First-principles data

| compound | space group | case | method | result | lab value |
|---|---|---|---|---|---|
| Sc2TiZnN | P4/mmm, no. 123 | neutral nitrogen interstitial, pure-element reservoirs, 30-atom supercell | r²SCAN+rVV10 | formation enthalpy -2.78 eV | - |
| Cd3O2Cl2 | P2_1/c, no. 14 | - | r²SCAN | unit-cell edge length a 6.435 angstrom; unit-cell parameter b 6.750 angstrom; unit-cell edge length c 6.700 angstrom; ρ 5.582 g cm⁻³; average distance from each atom to its closest neighbor 2.310 angstrom; conventional-cell β 115.9 degrees | - |
| ordered In0.6Al0.4P | C2/m, no. 12 | (010) facet, 3.7 Å thick layer | r²SCAN+SOC | calculated minimum direct band gap 0.386 eV | In0.6Al0.4P (alloy, P63mc): band gap = 2.23 eV (nanostructure, 300 K, photoluminescence) |
| V2RhGa | I4/mmm, no. 139 | indium-for-gallium substitution, 1/8 substitution | GGA-PBEsol | energy of substitution 1.33 eV | - |